Computed values

C6H4S4 [P21/c], at 1.5 GPa by r2SCAN+D3(BJ)-ATM => atomic volume 12.5 Å³ per atom [observed: C6H4S4 (P21/c) at ambient pressure: volume 13.96 Å³/atom (150 K, diffraction)]
Ca1 Ga1 O8 P2 [C2/m, No. 12] by AM05 (remark: doubtful: it includes the strain energy of another functional's geometry) => enthalpy of formation -2.19 eV atom⁻¹
Hf2 Pt3 Si4 [P-3m1, No. 164] by DFT (PBEsol) => reflectance (589 nm) 47.03 %, refractive index at 589 nm 3.802, Im(ñ) at 193 nm 2.192
VN2S6 [R3] by HSE06+D3(BJ) => average DOS within approximately ±0.2 eV of the Fermi level 0.298 states/eV per atom
Al2 Ni1 S4 [C2/m, No. 12] by PET-OMat-S (machine-learned potential) (remark: not the ground state; without LO-TO splitting) => highest-frequency Γ mode without LO–TO splitting 399 cm^-1
C18H12Br4 [P-1, No. 2], +2.4% (001) biaxial strain by rVV10 (remark: doubtful) => orientationally averaged effective hole mass (harmonic average) 0.583 mₑ
Al4 Fe5 Mn1 [P4/mmm, No. 123] by DFT (LDA) (remark: doubtful; without LO-TO splitting) => highest-frequency Γ mode without LO–TO splitting 376 cm^-1
Ba1 Si1 Zn2 [R3m, No. 160] by DFT (PBEsol) => enthalpy of formation -0.20 eV atom⁻¹
Al4 Pt2 V1 [R-3m, No. 166] by DFT (r2SCAN) (remark: not the ground state) => atomic volume 15.5 Å³ per atom
Ag2 Cd1 S1 Te1 [P3m1, No. 156] by DFT (PBEsol) => frequency of the lowest Γ-point optical mode (negative values denote imaginary frequencies) 35.49 cm^-1
In3 O6 V1 [R3, No. 146], AFM stacking of FM (0001) layers by DFT (PBEsol) => atomic volume 12.0 Å³ per atom
Al1 Ni4 Pt3 [Pmm2, No. 25] by hybrid DFT (HSE06) (remark: doubtful) => enthalpy of formation -0.47 eV atom⁻¹
Cd1 Pt1 Sn1 [F-43m, No. 216] by rVV10 => bulk elastic modulus 82 GPa
C26H16 [P-1, No. 2], external pressure of 2 GPa by SCC-DFTB+LJ (tight binding) => theoretical minimum vertical band gap 0.436 eV [observed: C26H16 (P-1) at ambient pressure: optical gap 1.4 eV (lowest singlet exciton)]
YFeZn5 [P4/mmm] by MACE-MPA-0 (machine-learned potential) (remark: not the ground state) => enthalpy of formation -0.06 eV atom⁻¹
As1 S2 Sn1 Y4 [P2/m, No. 10], keeping the Y4SnSbS2 lattice by DFT (r2SCAN) => bulk elastic modulus 61 GPa
AgNi2Sn4 [R-3m] by DFT (r2SCAN) => enthalpy of formation -0.12 eV atom⁻¹
Ti3MoCo2Si3 [Amm2], +2% biaxial strain in the (001) plane, other dimensions held by DFT (r2SCAN) => avg. NN distance rNN 2.444 Å, minimum first-shell distance around Co 2.315 Å, longest Co–X distance (X = first-shell neighbor) 2.415 Å
Cr9 W4 [R-3m, No. 166] by r2SCAN+rVV10 => atomic volume 12.8 Å³ per atom
S1 Se3 Sn3 Te2 [P3m1, No. 156], ordering with P3m1 symmetry, 25% of pairs unlike by HSE06+D3(BJ) => theoretical Eg 0.00 eV
O2 Si1 [I41/amd, No. 141], +0.5% axial strain in the [100] direction by hybrid DFT (HSE06) => theoretical Eg 7.44 eV [observed: unstrained O2 Si1 (phase not stated): band gap 9.0 eV (indirect)]
C2 Pb1 Si1 [Pmm2, No. 25], external pressure of 1.5 GPa by rev-vdW-DF2 => atomic volume 15.2 Å³ per atom
Cu1 La1 Li1 Pd1 [R3m, No. 160], applied [11-20]–[1-100] shear of +2.4% by hybrid DFT (HSE06) => average DOS within approximately ±0.2 eV of the Fermi level 0.396 states/eV per atom, avg. Fermi velocity vF 5.375 10⁵ m/s, strain-induced change in total energy 1.008 meV atom⁻¹, shear component of the stress tensor 0.619 GPa
C6 Ti5 [Cmmm, No. 65] by MACE-MPA-0 (machine-learned potential) => enthalpy of formation -0.22 eV atom⁻¹